First-principles data

r2SCAN+rVV10 run on monoclinic SnBr₄ (space group P2₁/c) finished: formation energy from the elements = -0.74 eV per atom; vs experiment: formation enthalpy = -94.8 kcal/mol (298 K)
DFT (r2SCAN) run on La3MgAlS7 (space group P63) finished: cell volume per atom = 23.2 Å^3/atom
DFT (r2SCAN) run on RbTaWO6 (space group Ima2) finished: calculated direct gap E_g^dir = 3.92 eV; vs experiment: RbTaWO6 (Fd-3m): band gap = 3.8 eV (powder)
r2SCAN+rVV10 run on monoclinic CuYCaCl₆ (space group C2) finished: calculated density = 2.81 g/cm3, cohesive energy per atom = 4.27 eV per atom
hybrid DFT (HSE06) run on hexagonal BiPdCe (space group P6₃/mmc) finished: calculated VBM–CBM gap = 0.00 eV
DD-r2SCANH with spin-orbit coupling run on monoclinic SrBr₂·2H₂O (space group C2/c) finished: calculated VBM–CBM gap = 7.10 eV
RPBE run on monoclinic ZnCuNi₃La (001) surface (space group P2/m) finished: DFT-RPBE adsorption energy E_ads of N = -0.71 eV
DFT (r2SCAN) run on hexagonal Li₂O₂ (space group P6₃/mmc) finished: calculated density = 2.39 g/cm3, energy relative to competing phases = -34 meV per atom, cohesive energy per atom = 3.74 eV per atom; vs experiment: density = 2.31 g/cm³ (hexagonal, 298 K)
DFT (r2SCAN) run on hexagonal Rh₂Al₂ZnO₇ (0001) surface (space group P6₃mc) (remark: may be polar) finished: surface energy = 1.87 J/m^2
r2SCAN+rVV10 run on La2NiI (space group P63/mmc) finished: magnetization M = 0.00 μB per atom
DFT (r2SCAN) run on triclinic Li₂TeO₄ (space group P-1) finished: cell volume per atom = 10.8 Å^3/atom; vs experiment: Li2TeO4 (P4122): volume = 10.82 Å³/atom (diffraction)
derived from HSE06, and from the study of self-trapping (r2SCAN, with the carrier's self-interaction removed) run on K3TmV2O8 (space group P-3m1) (remark: 4f levels left out) finished: calculated E_g − STH level depth = 3.10 eV
DFT (r2SCAN) run on hexagonal Al₂Se₃O₉ (space group P6₃/m) finished: calculated density = 3.90 g/cm3, cohesive energy per atom = 4.57 eV per atom
r2SCAN+rVV10 run on C15 Pt₂Na (space group Fd-3m) finished: cell volume per atom = 17.4 Å^3/atom; vs experiment: volume = 17.45 Å³/atom (diffraction)
DFT (r2SCAN) run on monoclinic PbOF (space group P2/c) finished: electronic contribution to the dielectric constant from r2SCAN = 4.64
DFT (r2SCAN) run on Cl|Si6|Cl at −2.6% strain with 16×10¹² holes per cm² finished: Stark-induced change in the band gap = -125 meV, applied gate voltage = -2.16 V, capacitance equivalent thickness = 1.55 nm